Simulation summary

trigonal H<sub>2</sub>P<sub>2</sub>ZrO<sub>6</sub> in P-3, no. 147, nanosheet, 2-layer slab
functional: r2SCAN+D3(BJ)
calculated E<sub>g</sub>^dir: 5.237 eV

monoclinic SnSrS<sub>2</sub> in Cm, no. 8, (010) slab, 11.7 Å thin film
functional: optB86b-vdW
calculated E<sub>g</sub>^dir: 1.532 eV

rhombohedral Cu<sub>2</sub>MgSe<sub>2</sub> in R-3m, no. 166, (10-11) slab, 10.0 Å thin film
functional: MVS
calculated E<sub>g</sub>^dir: 1.428 eV

monoclinic Sn<sub>2</sub>BaRb<sub>2</sub>Se<sub>4</sub> in C2/m, no. 12, (100) slab, 8.1 Å thin film
functional: WC
calculated E<sub>g</sub>^dir: 1.490 eV

orthorhombic SnZrS<sub>4</sub> in Pmn2<sub>1</sub>, no. 31, nanosheet, 2-layer slab
functional: HSE12s
calculated E<sub>g</sub>^dir: 1.786 eV

double perovskite BiLuSr<sub>2</sub>O<sub>6</sub>, (010) slab, 8.9 Å thin film
functional: HSE06
calculated E<sub>g</sub>^dir: 2.389 eV

hexagonal alumina (Al<sub>2</sub>O<sub>3</sub>) in P6<sub>3</sub>/mmc, no. 194, (10-10) slab, 5.2 Å thin film
functional: PBEsol
calculated E<sub>g</sub>^dir: 3.038 eV
observed: bulk Al2O3 (α (corundum), R-3c): band gap 9.0 eV (approximate value)

MgSnN2 in I-42d, (110) surface, 3.4 Å film
functional: HSE06
calculated E<sub>g</sub>^dir: 2.410 eV
observed: bulk MgSnN2 (alloy, Fm-3m): band gap 2.3 eV

tetragonal CaFAt in P4/nmm, no. 129, nanosheet, 2-layer slab
functional: HSE06+D3
calculated E<sub>g</sub>^dir: 4.289 eV

orthorhombic Pd<sub>2</sub>Se<sub>3</sub> in Cmcm, no. 63, nanosheet, 3-layer slab
functional: HSE06+D3
calculated E<sub>g</sub>^dir: 1.158 eV

monoclinic SnCsFBr<sub>2</sub> in P2<sub>1</sub>/m, no. 11, (010) slab, 10.9 Å thin film
functional: HISS+SOC
calculated E<sub>g</sub>^dir: 3.326 eV

tetragonal InCa<sub>4</sub>Sb in P4/mmm, no. 123, (101) slab, 17.2 Å thin film
functional: r2SCAN+SOC
remark: doubtful: the gap is so narrow that the bands may be crossed or inverted
calculated E<sub>g</sub>^dir: 0.125 eV

CdPSe2S in C2/m, sheet, 1 layer
functional: r2SCAN+D3(BJ)
calculated E<sub>g</sub>^dir: 2.463 eV

AgCd2GaSe4 in I-42m, (100) surface, 15.0 Å film
functional: LDA
calculated E<sub>g</sub>^dir: 0.663 eV
observed: bulk AgCd2GaSe4 (Pmn21): band gap 1.7 eV (293 K, optical absorption edge)

cubic thallium chloride (TlCl) in Fm-3m, no. 225, (001) slab, 12.7 Å thin film
functional: evGW0@r2SCAN
calculated E<sub>g</sub>^dir: 5.412 eV
observed: bulk TlCl (Pm-3m): smallest direct gap 3.42 eV

trigonal InSiTe<sub>3</sub> in P-31m, no. 162, nanosheet, 2-layer slab
functional: HSE06+D3
calculated E<sub>g</sub>^dir: 1.321 eV
directionally averaged hole effective mass (harmonic mean): 0.310 m_0

tetragonal CdCsAs in P4/nmm, no. 129, (100) slab, 11.5 Å thin film
functional: HSE06
calculated E<sub>g</sub>^dir: 0.834 eV

rhombohedral HgCd<sub>4</sub>STe<sub>4</sub> in R3m, no. 160, (11-20) slab, 6.8 Å thin film
functional: HISS
calculated E<sub>g</sub>^dir: 2.322 eV

CsKPdH2 in I4mm, (110) surface, 9.0 Å film
functional: HSEsol
calculated E<sub>g</sub>^dir: 2.076 eV

tetragonal Ra<sub>2</sub>GeO<sub>4</sub> in I4/mmm, no. 139, (001) slab, 20.0 Å thin film
functional: HSE12s
calculated E<sub>g</sub>^dir: 3.251 eV

orthorhombic GaCsH<sub>4</sub> in Pnma, no. 62, (100) slab, 9.9 Å thin film
functional: HISS+SOC
remark: doubtful: the cells may differ in a second way, such as a distortion that only some of them made, so their differences needn't come from the stated change
calculated E<sub>g</sub>^dir: 6.289 eV

RhSbO4 in I41md, (110) surface, 11.6 Å film
functional: HSE06
calculated E<sub>g</sub>^dir: 2.282 eV

monoclinic SiGe in C2/m, no. 12, (001) slab, H-terminated 6.7 Å slab
functional: HSE06@PBE
remark: doubtful: the cell's symmetry or starting geometry may have kept it from a lower structure
calculated E<sub>g</sub>^dir: 2.520 eV

Pb2O3 in P21/c, (001) surface, 3.6 Å film
functional: LDA
calculated E<sub>g</sub>^dir: 0.955 eV

rhombohedral ZnS<sub>2</sub>C<sub>2</sub>O<sub>6</sub>F<sub>6</sub> in R-3, no. 148, nanosheet, layer number N = 1
functional: r2SCAN+rVV10
calculated E<sub>g</sub>^dir: 6.924 eV

orthorhombic zinc orthostannate (Zn<sub>2</sub>SnO<sub>4</sub>) in Cmmm, no. 65, (110) slab, 14.4 Å thin film
functional: GW (G₀W₀@r2SCAN)
calculated E<sub>g</sub>^dir: 3.491 eV

HfZrTiS6 (hafnium zirconium titanium sulfide) in Cm
functional: HSE12s
calculated E<sub>g</sub>^dir: 1.538 eV

rhombohedral Cd<sub>3</sub>MgS<sub>2</sub>Se<sub>2</sub> in R3m, no. 160, (11-20) slab, 8.4 Å thin film
functional: HSE06
calculated E<sub>g</sub>^dir: 2.662 eV

tetragonal B<sub>2</sub>CS in I-42d, no. 122, (110) slab, 7.3 Å thin film
functional: HSEsol
calculated E<sub>g</sub>^dir: 1.668 eV

tetragonal Bi<sub>2</sub>SnZn in I-42d, no. 122, (110) slab, 9.1 Å thin film
functional: HSE12s
calculated E<sub>g</sub>^dir: 0.654 eV

TiS2 in R3m
functional: r2SCAN+D3(BJ)
remark: doubtful: the gap is so narrow that the bands may be crossed or inverted
calculated E<sub>g</sub>^dir: 0.973 eV

tetragonal HfBa<sub>2</sub>S<sub>2</sub>Se<sub>2</sub> in I4/mmm, no. 139, (100) slab, 7.4 Å thin film
functional: HSE06
calculated E<sub>g</sub>^dir: 1.829 eV